C10H8N6 (P21): theory against experiment

Volume. Calculations give 10.06 Å³/atom with rVV10, 10.22 Å³/atom with r2SCAN+D3(BJ), 9.593 Å³/atom with LDA, 10.51 Å³/atom with HSE06+D3 and 9.3 Å³/atom with r2SCAN+rVV10. In the lab it is 10.59 Å³/atom (172 K, diffraction) and 9.85 Å³/atom (296 K, diffraction).